Calculated properties

At the PBEsol level, V2Sn [I4/mmm, no. 139] (+1.5% biaxial strain in the (001) plane) shows a density of states within about 0.2 eV of the Fermi energy of 0.689 states/eV per atom, a mean magnitude of the group velocity on the Fermi surface of 3.166 10⁵ m/s, a strain energy per atom of 5.725 meV/atom and a mean in-plane stress (negative in compression) of 3.955 GPa. At the HSE06 level, As4SeS [P-3m1] shows a theoretical energy gap of 0.00 eV. At the SevenNet-0 (machine-learned potential) level, MnNi6Ga [P4/mmm, no. 123] shows a Voigt–Reuss–Hill shear modulus of 50.12 GPa, a Hill-averaged Young's modulus of 135.2 GPa, an elastic stiffness constant C11 of 189.3 GPa, an elastic stiffness constant C12 of 122.9 GPa, an elastic stiffness constant C13 of 132.1 GPa and an elastic stiffness constant C33 of 187.9 GPa. At the PBEsol level, In3BP4 [Imm2] shows a formation energy of 0.20 eV atom⁻¹. According to PBEsol, ZrRu6Si5 [Cmmm, no. 65] has a Debye temperature (elastic) of 485.8 K. At the PET-OMAD-S (machine-learned potential) level, Sr4Pd8Bi3Sb [Fmm2, no. 42] (-3% biaxial strain in the (010) plane) shows a strain energy per atom of 13.65 meV/atom and a mean in-plane stress (negative in compression) of -3.104 GPa. At the v2-sregTM level, FePt3Ni12 [P4/mmm, no. 123] shows a net spin moment of 0.77 μB per atom. According to MS1, hexagonal SrNiO3 [P63/mmc, no. 194] (+3% uniaxial strain along [1-100]) has a theoretical lowest direct bandgap of 2.197 eV. According to PET-OMAD-S (machine-learned potential), ordered PbS0.5Te0.5 [R3m, no. 160] (R3m order with 38% unlike pairs) has a configurational energy relative to the ordered R-3m structure containing 25% unlike pairs of -0.897 meV/atom. According to r2SCAN, LiVOsSn [F-43m, no. 216] has a theoretical energy gap of 0.40 eV. At the HSE06 level, Cs3TeO3F3 [R3, no. 146] shows a theoretical lowest direct bandgap of 4.712 eV. In the lab, GaAs (F-43m) shows a Knoop hardness of 7.35 GPa (Knoop microindentation), a longitudinal speed of sound of 5.12 km/s, a transverse speed of sound of 3.35 km/s (300 K) and a Debye temperature of 344 K (0 K). According to optPBE-vdW, SC16 GaAs has a HV (empirical estimate) of 5.942 GPa, a longitudinal wave speed cL in a polycrystal of 4.469 km s⁻¹, a polycrystalline transverse sound velocity of 2.704 km s⁻¹ and a Debye temperature (elastic) of 316.1 K. At the r2SCAN level, ordered Zr0.5Ti0.5O2 [P21, no. 4] shows a mean atomic volume of 10.4 Å³ per atom. At the SevenNet-l3i5 (machine-learned potential) level, HgSc2Zr [P4/mmm, no. 123] (remark: without LO-TO splitting) shows an ω_max(Γ) of 171 1/cm. At the LDA level, Zr6CuP2 [P-62m, no. 189] shows a mean atomic volume of 17.8 Å³ per atom. According to Stillinger-Weber (force field), HgZn2S2Se [P3m1, no. 156] has an elastic stiffness constant C44 of 25.19 GPa, a Poisson's ratio νH in the Hill approximation of 0.348, a longitudinal wave speed cL in a polycrystal of 4.348 km s⁻¹, a polycrystalline transverse sound velocity of 2.098 km s⁻¹ and a Debye temperature (elastic) of 249.4 K.